Simulation summary

DFT (PBEsol) gives Ag2MnF6 (space group C2/m) a cell length a of 5.451 angstrom, a length of lattice vector b of 9.186 angstrom, a lattice parameter c of 4.847 angstrom and a cell angle beta (conventional cell) of 91.54 deg. DFT (r2SCAN) predicts that Sr<sub>2</sub>IrNiO<sub>6</sub> (space group I4/m) has a cell length a of 5.514 angstrom, a lattice parameter c of 7.937 angstrom, a calculated density of 7.185 g/cm³, a ⟨d<sub>NN</sub>⟩ of 2.071 angstrom and a closest atom–atom distance of 1.929 angstrom. DFT (r2SCAN) gives a vanadium substitutional on Pd in PdAl (space group P2<sub>1</sub>3) (dopant: V, 12.5%) a cell length a of 4.890 angstrom, a ⟨d⟩ from the doped site to its 13 NNs of 2.804 angstrom and a relative change in volume per atom of 1.611 %. DFT (r2SCAN) predicts that Hf<sub>2</sub>ZnC (space group R-3m) has a cell length a of 3.262 angstrom and a lattice parameter c of 20.83 angstrom. DFT (r2SCAN) predicts that a Zn substitutional on In (Zn<sub>In</sub>) in CuInSnS<sub>4</sub> thiospinel (space group Imma) (substituted fraction x = 1/4) has a cell length a of 7.334 angstrom, a length of lattice vector b of 7.439 angstrom, a lattice parameter c of 10.48 angstrom, a ⟨d⟩ from the doped site to its 6 NNs of 2.527 angstrom and a relative change in volume per atom of -1.843 %. DFT (r2SCAN) gives Cr substituting for Cu in CuBC4N4 (space group P-43m) (1 in 4) a cell length a of 5.416 angstrom, a ⟨d⟩ from the doped site to its 4 NNs of 2.026 angstrom and a relative change in volume per atom of 1.704 %. DFT (PBEsol) gives a Zn substitutional on Mn (Zn<sub>Mn</sub>) in MgMnPt<sub>2</sub> (space group P4/mmm) (substituted fraction x = 1/8) (remark: not the ground state) a cell length a of 4.094 angstrom, a lattice parameter c of 3.524 angstrom, a ⟨d⟩ from the doped site to its 12 NNs of 2.764 angstrom and a relative change in volume per atom of -0.243 %. DFT (r2SCAN) predicts that Bi substituting for Ge (4-fold site) in titanite-type CaGe2O5 (space group C2/c) (1 in 8) has a cell length a of 6.653 angstrom, a length of lattice vector b of 8.929 angstrom, a lattice parameter c of 7.032 angstrom, a ⟨d⟩ from the doped site to its 4 NNs of 2.060 angstrom and a relative change in volume per atom of 4.898 %. r²SCAN+D3(BJ) predicts that a Pb substitutional on Sb (Pb<sub>Sb</sub>) (3-fold site) in stibnite diantimony trisulfide (substituted fraction x = 1/16) has a cell length a of 11.45 angstrom, a length of lattice vector b of 3.816 angstrom, a lattice parameter c of 11.26 angstrom, a ⟨d⟩ from the doped site to its 3 NNs of 2.804 angstrom and a relative change in volume per atom of -0.012 %. DFT (PBEsol) gives an Ag substitutional on Ni (Ag<sub>Ni</sub>) in Zr<sub>2</sub>PdNiCu<sub>2</sub>In<sub>2</sub> (space group P-4m2) (substituted fraction x = 1/4) a cell length a of 4.519 angstrom, a lattice parameter c of 6.409 angstrom, a ⟨d⟩ from the doped site to its 8 NNs of 2.829 angstrom and a relative change in volume per atom of 1.482 %. DFT (r2SCAN) gives Cl substituting for Te (site 3 of 3) in Cd5HgTe6 (space group P1) (1 in 18) a cell length a of 6.563 angstrom, a length of lattice vector b of 8.055 angstrom, a lattice parameter c of 9.282 angstrom, a ⟨d⟩ from the doped site to its 4 NNs of 2.873 angstrom and a relative change in volume per atom of 0.187 %. DFT (PBEsol) predicts that a N substitutional on O (N<sub>O</sub>) (4-fold site) in GdO<sub>2</sub> (space group C2/m) (substituted fraction x = 1/16) has a cell length a of 6.583 angstrom, a length of lattice vector b of 3.864 angstrom, a lattice parameter c of 6.280 angstrom, a ⟨d⟩ from the doped site to its 4 NNs of 2.281 angstrom and a relative change in volume per atom of 0.309 %. DFT (PBEsol) gives a (010)-oriented film of CuP<sub>4</sub> (thickness ≈ 7 Å) a cell length a of 4.843 angstrom, a length of lattice vector b of 6.951 angstrom, a ⟨d<sub>NN</sub>⟩ of 2.234 angstrom and a thickness between the outermost atoms of 6.440 angstrom. DFT (r2SCAN) gives a C substitutional on B (C<sub>B</sub>) (9-fold site) in Fe<sub>3</sub>B<sub>4</sub> (space group Immm) (substituted fraction x = 1/20) a cell length a of 2.928 angstrom, a length of lattice vector b of 2.910 angstrom, a lattice parameter c of 12.71 angstrom, a ⟨d⟩ from the doped site to its 2 NNs of 1.670 angstrom and a relative change in volume per atom of -0.021 %. r²SCAN+D3(BJ) gives CuC<sub>2</sub>N<sub>3</sub> (copper(I) dicyanamide) (space group Cmcm) (remark: doubtful) a cell length a of 3.392 angstrom. Experiment gives it a = 3.563, b = 6.111, c = 15.259 Å (293 K, powder X-ray diffraction, on the paper's own axes). DFT (PBEsol) predicts that a (110) film of Ca5ZnIn4 (about 8 Å thick) has a cell length a of 5.340 angstrom, a length of lattice vector b of 18.65 angstrom, a ⟨d<sub>NN</sub>⟩ of 3.206 angstrom and a thickness between the outermost atoms of 5.614 angstrom.